| formula | symmetry | system | lab value | functional | remark | result |
|---|---|---|---|---|---|---|
| CdZnTe2 | R3m | +2.25% [1-100]/[0001] shear strain | - | HSE06 | - | computed direct gap Eg,dir 1.617 eV |
| RuTiCN | Amm2 | - | - | HSE06 | - | D(E) averaged from about 0.2 eV below to about 0.2 eV above EF 0.254 states/eV per atom |
| KLiTl2O2 | Cm | - | - | EV93 | - | hole effective mass (harmonic mean over directions) 1.638 m0 |
| PdAlSb | F-43m | - | - | HSE06 | - | average volume per atom 19.9 Å³/atom |
| Y2ScPt6Pd3 | C2/m | (010)-plane biaxial strain: +1.5% | - | HSE06 | - | D(E) averaged from about 0.4 eV below to about 0.4 eV above EF 0.460 states/eV per atom; strain energy per atom 7.166 meV atom⁻¹; average in-plane normal stress (+ tensile, − compressive) 4.590 GPa |
| RuIrAu2 | I-4m2 | - | - | LDA | - | D(E) averaged from about 0.2 eV below to about 0.2 eV above EF 1.210 states/eV per atom; average Fermi velocity 2.697 10⁵ m/s; isotropic shear modulus μ (Hill approximation) 66.76 GPa; Hill-averaged Young's modulus 185.1 GPa; C11 317.9 GPa; C12 258.8 GPa |
| ZnCd4S2Se3 | R3m | -1% biaxial strain in the (0001) plane | - | HSE06 | - | computed direct gap Eg,dir 1.526 eV; strain energy per atom 1.543 meV atom⁻¹; average in-plane normal stress (+ tensile, − compressive) -0.944 GPa |
| 1T-titanium diselenide | - | +2.4% strain applied along the [1-100] axis | unstrained TiSe2 (P-3m1): volume 21.60 Å³/atom (diffraction) | LDA | - | average volume per atom 20.1 Å³/atom |
| Sc4ZrTiIn6 | I4/mmm | - | - | PET-OMat-S (machine-learned potential) | - | C44 59.37 GPa; Poisson's ratio νH in the Hill approximation 0.260; polycrystalline longitudinal sound velocity 4.425 km s⁻¹; transverse acoustic velocity vT in polycrystalline form 2.519 km s⁻¹; ΘD (elastic) 298.0 K |
| Li2BiSbSe4 | P2/m | - | - | GW (G0W0 from HSE06) | - | computed band-gap energy 1.48 eV |
| CaNbP | P4/nmm | in the CaZrP lattice | - | r2SCAN | - | D(E) averaged from about 0.2 eV below to about 0.2 eV above EF 0.840 states/eV per atom; unscreened plasma energy averaged over polarisation directions 2.473 eV; basal-plane Drude plasma energy ħω_p 2.743 eV; bare c-axis plasma frequency ωp,c 1.816 eV; product of resistivity and electron mean free path, averaged over directions 22.52 10⁻¹⁶ Ω m²; basal-plane resistivity scaling figure of merit (ρ0λ) 20.56 10⁻¹⁶ Ω m² |
| Ba2MgCdZn2Se6 | C2/m | - | - | SOGGA | doubtful | hole effective mass (harmonic mean over directions) 0.437 m0 |
| Sc2CF2 | P-3m1 | - | - | RPA@r2SCAN | - | ΔEf -2.62 eV/atom |
| AuSiP2 | P-4m2 | - | - | HISS | - | computed band-gap energy 0.00 eV |
| PdTe2 | P-3m1 | -0.75% uniaxial strain along [0001] | - | PET-OMat-S (machine-learned potential) | - | wavenumber of the lowest-lying optical phonon at the Brillouin zone centre (negative if imaginary) 76.47 cm⁻¹ |
| Sr2GeO4 | P21/m | at 2 GPa | - | vdW-DF3-opt1 | - | average volume per atom 14.9 Å³/atom |
| YScIn2N4 | P4/mmm | (001)-plane biaxial strain: +1.2% | - | PBEsol | - | average volume per atom 12.9 Å³/atom |
| Ag9Pt | P4/mmm | - | - | PET-OMat-S (machine-learned potential) | - | C44 37.73 GPa; Poisson's ratio νH in the Hill approximation 0.378; polycrystalline longitudinal sound velocity 3.444 km s⁻¹; transverse acoustic velocity vT in polycrystalline form 1.525 km s⁻¹; ΘD (elastic) 197.3 K |
| Ca3Al2Te6 | R3 | - | - | r2SCAN+D4 | - | conduction-band effective mass 0.85 m0 |
| Li2Ga | Cmcm | +2% strain along [010], no Poisson relaxation | - | LDA | - | computed band-gap energy 0.00 eV |
| ZrRuRh2B | P4/mmm | - | - | MACE-MPA-0 (machine-learned potential) | - | wavenumber of the lowest-lying optical phonon at the Brillouin zone centre (negative if imaginary) 115.2 cm⁻¹ |
| Ge2Si3C3 | P3m1 | +3% shear strain between [11-20] and [1-100] | - | PET-OMAD-S (machine-learned potential) | - | strain energy per atom 2.747 meV atom⁻¹; shear stress τ 2.413 GPa |
| cassiterite (tin dioxide) | - | -0.8% strain applied along the [110] axis | unstrained SnO2 (P42/mnm): volume 11.92 Å³/atom (diffraction) | PBEsol | - | average volume per atom 12.1 Å³/atom |
| Rb2KTlI4 | P2/m | - | - | r2SCAN+SOC | - | average volume per atom 47.3 Å³/atom |
| CaMg2S3 | Immm | - | - | LDA | - | computed direct gap Eg,dir 2.978 eV |
| SrBeSbH | P3m1 | -1.5% strain applied along the [0001] axis | - | r2SCAN | - | wavenumber of the lowest-lying optical phonon at the Brillouin zone centre (negative if imaginary) 124.8 cm⁻¹ |
| Hf2MnRh | P4/mmm | -1.6% strain applied along the [110] axis | - | r2SCAN | - | average volume per atom 16.2 Å³/atom |
| ZnCN2 (zinc cyanamide) | R-3m | - | - | PBEsol | - | C44 10.45 GPa; max. Γ phonon freq. (computed cell) 2073 cm⁻¹; Poisson's ratio νH in the Hill approximation 0.378 |
| LiAlTe2O8 | C2/m | - | - | r2SCAN+D3(BJ) | - | average volume per atom 12.1 Å³/atom |
| Sr6Sb2AsBr3 | C2/m | - | - | optB88-vdW | - | computed band-gap energy 1.00 eV |
| LaPd2Si | R-3m | on the lattice of LaPd2Ga | - | HISS | without LO-TO splitting | highest phonon wavenumber at q = 0 (without LO–TO splitting) 237 cm⁻¹ |
| Cs2KMoBr6 | Fm-3m | - | - | HSE06 | - | a-axis length 11.49 Å; ρ 3.852 g/cc; mean nearest-neighbour distance 2.948 Å; mean Br NN distance 2.598 Å |